Simulation summary

At the PET-OMat-S (machine-learned potential) level, CoNiAl2 in P4/mmm, tetragonal shows a ΔE_f of -0.62 eV atom⁻¹.
At the WC level, Mg5Cd3S8 in P-4, tetragonal (uniaxial strain ε = -0.5% along [100]) shows a total energy per atom referenced to zero strain of 0.048 meV atom⁻¹ and a uniaxial stress (tension positive) of -0.132 GPa.
At the PBEsol level, Co2NiCu in Cm, monoclinic shows an atomic volume of 10.7 Å3/atom.
At the PBE level, CaFe2Ga3 in Cmcm shows a ΔE_f of -0.27 eV atom⁻¹.
According to PBE0@PBE, Li2GaAlO4 in C2/m, monoclinic (under biaxial strain of +2% in the (001) plane, other dimensions fixed) has a calculated E_g^dir of 6.851 eV.
When unstrained MoP (P-6m2) is measured, the volume is 14.35 Å³/atom (diffraction). At the PBEsol level, molybdenum phosphide in P6_3/mmc, hexagonal (uniaxial strain ε = -3% along [1-100]) shows an atomic volume of 13.9 Å3/atom.
According to PBE, Fe3Co3Ni4 in P4mm, tetragonal (uniaxial strain ε = -1% along [001]) has a cell length a of 2.504 angstrom, a c lattice constant of 17.71 angstrom, a crystal density of 8.662 g/cm3, a mean nearest-neighbor separation of 2.485 angstrom, a minimum distance from Fe to its nearest neighbors of 2.504 angstrom and a maximum first-shell Fe–neighbour separation r_max of 2.533 angstrom.
When Fe (Im-3m) is measured, the bulk modulus is 168 GPa (293 K). According to PBE, iron in Fm-3m, cubic (remark: doubtful) has a bulk modulus B_0 of 287 GPa.
According to PBEsol, Ca2AuN in Fm-3m, cubic (P = 10 GPa) (remark: doubtful: the gap is so narrow that the bands may be inverted) has a directional harmonic mean hole mass ⟨1/m_h*⟩⁻¹ of 0.214 m0.
According to r2SCAN, TaV4WC6 in P-6 has a cell length a of 5.010 angstrom, a c lattice constant of 5.450 angstrom, a crystal density of 8.979 g/cm3, a mean nearest-neighbor separation of 2.139 angstrom, a minimum distance from W to its nearest neighbors of 2.139 angstrom and a maximum first-shell W–neighbour separation r_max of 2.139 angstrom.
According to HSE06@PBE, La5YO9 in Cm (-3.6% biaxial strain in the (010) plane) has a calculated VBM–CBM gap of 5.48 eV.
According to rSCAN, TiSnSi2O8 in C2, monoclinic (remark: doubtful: it includes the strain energy of another functional's geometry) has a ΔE_f of -2.62 eV atom⁻¹.